At the PBEsol level, InGaBP3 [P3m1] shows a cell parameter a of 3.724 Å, a unit-cell edge length c of 9.377 Å, a calculated density of 4.251 g/cc and an avg. NN distance rNN of 2.198 Å.
At the PBEsol level, InB2PAs2 [P3m1, #156] (in the unit cell of GaB2PAs2) shows a DOS near EF (about ±0.2 eV) of 0.133 states/eV per atom.
According to PET-MAD-S 1.6 (machine-learned potential), ordered In0.5Ga0.5N [P3m1, #156] (under 6 GPa pressure) has a volume per atom of 13.0 Å³/atom.
According to r2SCAN, MgZnCo2F10 [C2, #5] has a calculated Eg of 1.22 eV.
At the r2SCAN+rVV10 level, Heusler MnRh2Sn [Fm-3m] shows a volume per atom of 15.1 Å³/atom. In experiments on it, the volume is 15.20 Å³/atom (diffraction).
At the PBE level, Zn2GaSc3O8 [Cm] (on the lattice of Zn2GaAl3O8) shows an average electron effective mass of 0.45 mₑ.
According to r2SCAN, KTlI2 [P-3m1, #164] has a volume per atom of 44.5 Å³/atom.
At the MACE-MPA-0 (machine-learned potential) level, ordered Hf0.25Zr0.75Se2 [P1, #1] shows a volume per atom of 23.4 Å³/atom.